Simulation summary

Crystal  Space group  System  Theory  Remark  Highest phonon wavenumber at q = 0 (without LO–TO splitting) [cm⁻¹]  measured
CdI2-type MnO2  -  -  r2SCAN+rVV10  without LO-TO splitting  619  MnO2 (lambda, delithiated spinel, Fd-3m): highest zone-centre phonon 640 cm⁻¹ (powder, ex situ Raman mapping)
ReSi  P2_13, No. 198  -  MACE-MPA-0 (machine-learned potential)  without LO-TO splitting  441  -
GeSi2  I41/amd  +1% uniaxial strain along [100]  GGA-PBEsol  without LO-TO splitting  482  -
ScSn2  Cmcm, No. 63  -  GGA-PBEsol  without LO-TO splitting  221  -
Mo2N4NbZr  Pmm2, No. 25  -  GGA-PBEsol  without LO-TO splitting  650  -
ordered Sc0.25Al0.75N  P3m1, No. 156  +1% biaxial strain parallel to (0001)  r²SCAN  without LO-TO splitting  817  -
PdSe2  P-3m1, No. 164  lattice parameters set to PdTe2 values  vdW-DF2  without LO-TO splitting  171  unstrained PdSe2 (orthorhombic puckered pentagonal layered, Pbca): highest zone-centre phonon 271.5 cm⁻¹ (300 K, Raman)
Sr2PbO4-type Cd2O4Sn  -  +1.2% biaxial strain parallel to (100)  GGA-PBEsol  without LO-TO splitting  585  -
AsCu2LiS4  I-42m, No. 121  -  HSE  without LO-TO splitting  395  -
cubic BaMoO3  -  +1% uniaxial deformation along [001]  HSE  without LO-TO splitting  550  -
CoGeTi  P6_3/mmc, No. 194  lattice parameters set to MnCoGe values  HISS  doubtful: the result may have an error that comes from the set-up or the analysis; without LO-TO splitting  312  -
CO2  R-3c, No. 167  -  HSE06+D3(BJ)  without LO-TO splitting  2444  CO2 (alpha-CO2 (cubic), Pa-3): highest zone-centre phonon 2344 cm⁻¹ (film, 65 K, infrared transmission spectroscopy)
Br5ClCs2Li4  I-42m, No. 121  -  PET-OMat-S+D3(BJ) (machine-learned potential)  without LO-TO splitting  392  -
Na2Pd3O4  Immm  +2% uniaxial strain along [001], other dimensions held  GGA-PBEsol  without LO-TO splitting  562  -
Cu4Ni  I4/m, No. 87  (001) plane strained biaxially by +2.4%, remaining dimensions unchanged  PET-OMAD-S (machine-learned potential)  without LO-TO splitting  218  -
Ta2AlC MAX phase  P63/mmc  +2.4% biaxial strain in the (10-10) plane  PET-OMAD-S (machine-learned potential)  without LO-TO splitting  680  -
Mo3SSe4Te  Cm, No. 8  -2.4% biaxial strain parallel to (100)  PET-OMat-S+D3(BJ) (machine-learned potential)  without LO-TO splitting  405  -
BaMoO4  P2_1/m, No. 11  -  PET-OMAD-S (machine-learned potential)  without LO-TO splitting  893  BaMoO4 (I41/a): highest zone-centre phonon 892 cm⁻¹ (spontaneous Raman)
ordered MgHf0.5Ti0.5N2  P2/m, No. 10  -  GGA-PBEsol  without LO-TO splitting  695  -
wolframite-type GaTaO4  P2/c  -2.4% biaxial strain in the (001) plane  r²SCAN  without LO-TO splitting  875  -
Ga4In2PSb5  P3m1, No. 156  -2.4% biaxial strain parallel to (11-20)  r²SCAN  without LO-TO splitting  356  -
OScZr3  Pm-3m, No. 221  -  MACE-MPA-0 (machine-learned potential)  without LO-TO splitting  375  -
C40 CrSi2  P6222  -  GGA-PBEsol  without LO-TO splitting  483  highest zone-centre phonon 456 cm⁻¹ (single crystal, 295 K, circularly polarised Raman)
BaMgOS  P6_3mc, No. 186  -  HSE  without LO-TO splitting  651  -